Calculated properties

Q: What does MACE-MPA-0+D3(BJ) (machine-learned potential) give for 57R-SiC (R3m)?
A: The V/N is 10 Å^3/atom.
As measured, SiC (P3m1) has a volume of 10.34 Å³/atom (diffraction).

Task: estimate the DFT-PBE result for half-Heusler TiNiSn (F-43m) (+2.25% biaxial strain in the (001) plane).
Answer: density ρ 6.899 g/cc, avg. NN distance rNN 2.602 Å, shortest Ni–neighbor distance in the first coordination shell 2.602 Å, largest Ni–ligand distance in the first coordination shell 2.602 Å and (001) out-of-plane strain -1.459 %
Experimentally, unstrained TiNiSn (AgAsMg type, F-43m) has a density of 7.14 g/cm³ (powder, X-ray density).

Task: estimate the PET-OMAD-S (machine-learned potential) result for Li2BiNbO6 (R3).
Answer: stiffness matrix element C44 83.04 GPa, Hill-averaged Poisson ratio 0.230, longitudinal sound velocity vl (polycrystalline) 5.679 km/s, polycrystalline shear wave velocity 3.362 km/s and elastic-constant Debye temperature TD 498.0 K

Task: estimate the PBEsol+D3(BJ) result for cubic antiperovskite Sr3NBi.
Answer: bulk modulus B0 52 GPa